Within DFT (r2SCAN), ZrSi3CGe3 (R3m) is found to have a volume of 19.9 Å³/atom.

rhombohedral double perovskite Ba2BiSbO6 was studied in GAM, where its volume equals 16.3 Å³/atom. Experiment gives it a volume of 15.66 Å³/atom (diffraction).